Calculated properties

When the (11-20) surface of CuInSe2 in R3m (4.1 Å film) is calculated with DFT-PBE, the IP is 5.39 eV. As measured, CuInSe2 (I-42d) has an ionisation energy of 5.65 eV (single crystal, (011) face, photoelectron spectroscopy). We ran DFT-r2SCAN on a (001) film of ytterbium telluride (YbTe) (about 12 Å thick) (remark: 4f levels left out) and found that its IP is 4.98 eV. We ran DFT-HSE06 on a sheet of In$_4$Ga$_2$TeSe$_5$ and found that its IP is 5.96 eV. We ran DFT-r2SCAN on the (110) surface plane of zinc telluride (ZnTe) (8.7 Å film) and found that its IP is 5.46 eV. In the lab, the (110) surface of ZnTe (F-43m) shows an ionisation energy of 5.76 eV ((110) face). When the (010) surface plane of scotlandite (lead sulfite) (10.6 Å film) is calculated with DFT-PBEsol, the IP is 6.12 eV. We ran DFT-PBEsol on a sheet of Mo$_3$TeSe$_5$ (remark: doubtful) and found that its IP is 5.10 eV. When the (010) surface plane of dicopper tin trisulfide (Cu$_2$SnS$_3$) in Cc, monoclinic (17.1 Å film) is calculated with DFT-PBEsol, the IP is 4.93 eV. Measurements on Cu2SnS3 (Cc) find an ionisation energy of 5.18 eV (powder, photoemission yield spectroscopy). When the (001) surface of CsI in Fm-3m (7.8 Å film) is calculated with DFT-r2SCAN, the IP is 5.67 eV. In the lab, CsI (Pm-3m) shows an ionisation energy of 6.4 eV (photoemission threshold).